Calculated properties

- Al4N3P (P3m1), at 3 GPa: DFT (PBEsol) (remark: without LO-TO splitting) top zone-centre optical mode 759 cm⁻¹
- gallium sesquioxide (Pnma): DFT (PBEsol) (remark: without LO-TO splitting) top zone-centre optical mode 771 cm⁻¹ [measured: Ga2O3 (C2/m): highest zone-centre phonon 767 cm⁻¹ (at room temperature, by Raman scattering, on a single crystal)]
- ordered Zr2In0.5Al0.5 (P-6m2): HSE12 (remark: without LO-TO splitting) top zone-centre optical mode 283 cm⁻¹
- ordered Cs2Se0.5S2.5 (Cm): DFT (r2SCAN) (remark: without LO-TO splitting) top zone-centre optical mode 462 cm⁻¹
- ordered In0.2Ga0.8P0.8Sb0.2 (R3m), +2.25% shear strain between [11-20] and [1-100]: DFT (PBEsol) (remark: without LO-TO splitting) top zone-centre optical mode 366 cm⁻¹
- AgAsSc2Se2 (I-4m2), +3% uniaxial strain along [100], other dimensions held: DFT (PBEsol) (remark: without LO-TO splitting) top zone-centre optical mode 257 cm⁻¹
- C3SSe2Y6 (C2/m), at 1.5 GPa: DFT (r2SCAN) (remark: without LO-TO splitting) top zone-centre optical mode 468 cm⁻¹
- Zr2Ta2Cu (I4/mmm): PET-OMAD-S (machine-learned potential) (remark: without LO-TO splitting) top zone-centre optical mode 199 cm⁻¹
- ordered Cs0.2Rb0.8Cl (Immm): DFT (r2SCAN) (remark: without LO-TO splitting) top zone-centre optical mode 152 cm⁻¹
- ordered Sn0.625Ge0.375 (P1): MACE-MPA-0 (machine-learned potential) (remark: without LO-TO splitting) top zone-centre optical mode 196 cm⁻¹
- LaSi2Zn2 (P4/mmm): hybrid DFT (HSE06) (remark: without LO-TO splitting) top zone-centre optical mode 442 cm⁻¹
- In3SbSe2 (I4/mmm): DFT (LDA) (remark: without LO-TO splitting) top zone-centre optical mode 159 cm⁻¹
- YIn2ScN4 (Pm), on the lattice of YIn2GaN4: DFT (PBEsol) (remark: without LO-TO splitting) top zone-centre optical mode 654 cm⁻¹
- 1T-SnSe2 (P-3m1), at 4 GPa: r2SCAN+D3(BJ) (remark: without LO-TO splitting) top zone-centre optical mode 257 cm⁻¹
- CuGaTe4Zn2 (I-42m), -1.6% biaxial strain in the (100) plane: hybrid DFT (HSE06) (remark: without LO-TO splitting) top zone-centre optical mode 208 cm⁻¹
- AsGeTe2Ti2 (P-4m2): rVV10 (remark: without LO-TO splitting) top zone-centre optical mode 279 cm⁻¹